Q: What does MACE-MPA-0 (machine-learned potential) give for HfScNO2 (No. 24)?
A: The lowest optical phonon frequency at Γ (imaginary shown as negative) is -33.47 1/cm.

Task: estimate the PBEsol result for Zr5Se4 (No. 87).
Answer: bulk modulus K 84 GPa

Q: What does mTASK give for C6H8B2O4 (No. 2) (+2.4% isotropic strain within the (010) plane)?
A: The theoretical direct band gap is 4.525 eV.

Q: What does rev-vdW-DF2 give for 1T-zirconium(IV) sulfide (No. 164)?
A: The bulk modulus K is 37 GPa.
As measured, ZrS2 (P-3m1) has a bulk modulus of 32.7 GPa (powder, synchrotron XRD without pressure medium).

Q: What does PBEsol give for Al3Ru4Ti (No. 65) (remark: doubtful: it relaxed to a cell whose proportions differ from the given one's by over 8%)?
A: The heat of formation is -0.68 eV per atom.

Task: estimate the rev-vdW-DF2 result for BiInRbH (No. 156) (at the lattice parameters of CsInBiH).
Answer: Voigt–Reuss–Hill shear modulus 9.64 GPa, E_VRH 23.65 GPa, c11 39.94 GPa, c12 13.67 GPa, c13 5.92 GPa and c33 15.76 GPa

Q: What does PBEsol+DMFT give for GaInMo2O8 (No. 44) (under an applied pressure of 7.5 GPa)?
A: The max. long-lived d moment (PM state) is 1.338 μB and the maximum instantaneous local moment of a d shell is 1.940 μB.

Task: estimate the MS-B86bl result for TiHf2SiO8 (No. 10).
Answer: theoretical energy gap 2.42 eV

Task: estimate the r2SCAN result for ordered BaZn3.5Cd0.5 (No. 115).
Answer: electronic density of states near the Fermi level (within about 0.2 eV) 0.672 states/eV per atom

Q: What does PBEsol give for Au4TeO5 (No. 107)?
A: The V/N is 15.1 Å³ per atom.

Q: What does MACE-MPA-0 (machine-learned potential) give for PtFeMnTi (No. 216)?
A: The heat of formation is -0.40 eV per atom.

Task: estimate the r2SCAN result for Al4Cu4NiCo (No. 8).
Answer: electronic density of states near the Fermi level (within about 0.2 eV) 0.512 states/eV per atom

Q: What does PBEsol give for gupeiite (triiron silicide) (ferromagnetic)?
A: The a-axis length is 5.557 Å, the crystal density is 7.573 g/cc and the mean distance to the closest neighbouring atom is 2.406 Å.
Measurements on Fe3Si (Fm-3m) find a = 5.64 Å and a density of 7.24 g/cm³ (X-ray).

Q: What does PBEsol give for Cu2SrS2 (No. 139) (remark: without LO-TO splitting)?
A: The highest phonon wavenumber at q = 0 (without LO–TO splitting) is 307 1/cm.

Task: estimate the r2SCAN result for V3B4 (Immm).
Answer: V/N 8.5 Å³ per atom
When V3B4 (Immm) is measured, the volume is 8.52 Å³/atom (diffraction).

Task: estimate the PET-OMat-S (machine-learned potential) result for CrUBa2O6 (No. 225).
Answer: bulk modulus K 130 GPa

Q: What does PBEsol give for Ni9Rh2Cr (No. 123)?
A: The magnetic moment per atom is 0.27 μB/atom.

Q: What does r2SCAN give for AlAuAg2Sc4 (No. 166)?
A: The c33 is 172.4 GPa, the c44 is 34.23 GPa, the Poisson's ratio νH in the Hill approximation is 0.327, the polycrystalline longitudinal sound velocity is 4.670 km/s, the transverse elastic wave velocity in the polycrystal is 2.369 km/s and the Debye temperature from elastic constants is 292.7 K.

Q: What does SevenNet-l3i5 (machine-learned potential) give for RuLiO3 (No. 148)?
A: The V/N is 10.9 Å³ per atom.

Q: What does HSE06 give for AgHF2 (silver hydrogen fluoride) (No. 194) (+0.8% isotropic strain within the (0001) plane)?
A: The a-axis length is 3.847 Å, the length of lattice vector c is 9.233 Å, the crystal density is 4.121 g/cc, the mean distance to the closest neighbouring atom is 1.477 Å, the smallest first-neighbour distance of fluorine is 1.131 Å and the longest center-to-vertex distance in the F coordination polyhedron is 1.131 Å.

Q: What does PET-OMat-S (machine-learned potential) give for ZrNiGe2 (P4/nmm)?
A: The bulk modulus K is 115 GPa.

Task: estimate the r2SCAN result for PtFr2F5 (No. 123).
Answer: a-axis length 6.484 Å, length of lattice vector c 4.455 Å, crystal density 6.527 g/cc and mean distance to the closest neighbouring atom 2.325 Å

Q: What does LAK give for SnCo7 (No. 225) (uniaxial [110] strain of +1.6%)?
A: The electronic density of states near the Fermi level (within about 0.2 eV) is 0.729 states/eV per atom, the spin polarization near EF is -60.64 % and the largest local spin magnetic moment μ_spin is 1.979 μB.

Task: estimate the r2SCAN result for CoV4 (No. 69) (under an applied pressure of 12 GPa).
Answer: theoretical energy gap 0.00 eV

Q: What does PBEsol give for Ru7Co3 (No. 12)?
A: The average distance from the Ru site to its 12 nearest neighbors is 2.599 Å.

Task: estimate the HSE06 result for Ti4CaSrO10 (No. 1) (-2% isotropic strain within the (100) plane).
Answer: theoretical energy gap 4.59 eV

Task: estimate the CHGNet 0.3.0 (machine-learned potential) result for CuAu-ordered In0.5Ga0.5P (No. 115) (+2.4% (001) biaxial strain, out-of-plane dimension fixed).
Answer: total energy per atom referenced to zero strain 10.28 meV atom⁻¹ and avg. in-plane stress (+ = tension) 2.582 GPa

Q: What does HSE06 give for Zr2TaHfGe2 (No. 99) (remark: without LO-TO splitting)?
A: The highest phonon wavenumber at q = 0 (without LO–TO splitting) is 293 1/cm.

Q: What does r2SCAN give for In2MgSiN4 (No. 121)?
A: The V/N is 12.9 Å³ per atom.

Q: What does PBEsol give for SnSc4Te3 (No. 221)?
A: The bulk modulus K is 71 GPa.

Q: What does r2SCAN give for NbTaCs6Se8 (No. 215) (at the lattice parameters of Cs6TaNbPo8)?
A: The me* is 1.04 mₑ.

Q: What does HSE06 give for ilmenite nickel titanium oxide (No. 148) (uniaxial [0001] strain of +1%)?
A: The magnetic moment per atom is 0.40 μB/atom.
Measurements on unstrained NiTiO3 (R-3) find a saturation moment per atom of 0.446 μB (in a saturating field, 1.5 K, pulsed-field magnetisation).